First-principles data

Formula; Symmetry; Case; measured; Functional; Remark; Theoretical band gap [eV]
sapphire (aluminum oxide); -; at 15 GPa; Al2O3 (sapphire, R-3c) at ambient pressure: band gap = 9.0 eV; GW (G0W0 from PBE); -; 9.6
SrPbTiSnSe6; F-43m; -; -; GGA-PBE; -; 0.0
In2Ga3Al3N8 (indium gallium aluminum nitride); Pm; -2% biaxial strain in the (001) plane; -; r²SCAN; -; 1.4
WSSe; P3m1; +0.8% biaxial strain in the (0001) plane; WSSe (P3m1): optical gap = 1.9 eV (film, 1 layer, 0 K, photoluminescence); HSE06@PBE; -; 1.1
WNbTe4 (tungsten niobium telluride); P-6m2; -; -; PW91; -; 0.0
normal spinel magnesium orthostannate; -; -; -; GGA-PBE; -; 1.9
PZT 50/50; Cm; -; -; GGA-PBE; -; 2.8
PbSnO2 (lead tin oxide); -; sheet; -; HSE; doubtful: the step to a band edge, which was taken from another method's bands, may not hold here; 3.3
MoPtSe4 (molybdenum platinum selenide); P-6m2; -; -; r2SCAN+rVV10; -; 0.0
Mo; P63/mmc; -; Mo (Im-3m): band gap = 0 eV (a metal, no gap); optB88-vdW; -; 0.0
LiNbO2; P63/mmc; -1% biaxial strain in the (0001) plane; -; GW (G0W0 from PBE); -; 2.5
rhombohedral BiFeO3; R3c; at 3 GPa; -; GGA-PBE; doubtful; 1.0
ZrPtSe4 (zirconium platinum selenide); P-3m1; +1.6% biaxial strain in the (0001) plane; -; LDA (VWN); -; 0.0
SnSi4C5; P3m1; at 6 GPa; -; r²SCAN; -; 0.9
MgSn5O6 (magnesium tin oxide); Cm; -; -; PBE+D3(BJ); -; 0.7
Ruddlesden-Popper Ba2RuO4; -; +1% uniaxial strain along [100]; -; GGA-PBE; -; 0.0
W6ZnSiSe6; P-6; at 3 GPa; -; GGA-PBE; -; 0.0
Y4MgZnS8 (yttrium magnesium zinc sulfide); F-43m; -0.75% uniaxial strain along [111]; -; mBJ; -; 2.2
intermetallic RhCo2Ni; Pmm2; +2.4% uniaxial strain along [010]; -; r2SCAN+rVV10; -; 0.0
Ba2ZrPbO6 (barium zirconium lead oxide); P4/mmm; -; -; HSE06@PBE; -; 1.6
Ba2AgSb (barium silver antimonide); Fm-3m; +0.5% biaxial strain in the (110) plane; -; HSE06@PBE; -; 0.5
In2GaAlN4 (indium gallium aluminum nitride); I-4; -; -; GLLB-SC; -; 2.0
Pb2MgSSe2; Immm; +1% biaxial strain in the (010) plane; -; GGA-PBEsol; -; 0.6
lithium hydroxide; P4/nmm; +1.5% uniaxial strain along [100], other dimensions held; -; GW (G0W0 from PBE); -; 7.4
CuPt-ordered GaAlAs2; -; +3.6% uniaxial strain along [0001]; -; GW (G0W0 from PBE); -; 1.5
In2Al4N5Sb; P3m1; at 1 GPa; -; SCAN; -; 0.0
CaMnTe2; C2/m; -; -; revPBE; -; 0.7
Bi5SbTe6; P3m1; -; -; PBEsol+D3(BJ); doubtful: the gap is so narrow that the bands may be crossed or inverted; 0.1
Al2PAs; P3m1; at 2 GPa; -; PBE+D3(BJ); -; 1.7
cadmium cyanamide; R-3m; -; -; r²SCAN; -; 2.8
cubic lead hafnate; -; -; PbHfO3 (perovskite, Pbam): band gap = 3.4 eV (optical measurement); B3LYP; -; 4.0
SrNiOTe; Cmcm; at 2 GPa; -; GGA-PBEsol; -; 0.0